r²SCAN+D3(BJ) gives C3H5Cl5NNb in Pna21, no. 33 a computed lowest direct band-gap energy E_dir of 2.771 eV.
r²SCAN0 gives Lu2SSe2 in Immm a computed lowest direct band-gap energy E_dir of 3.252 eV.
HSE06 gives Cs2HfF4Br2 in C2/m, no. 12 a computed lowest direct band-gap energy E_dir of 6.347 eV.
r2SCAN predicts that Ba2Cu2Cd2S5 in C2/m has a computed lowest direct band-gap energy E_dir of 1.493 eV. In experiments on Ba2Cu2Cd2S5 (C2/m), the band gap is 2.21 eV (UV-vis diffuse reflectance).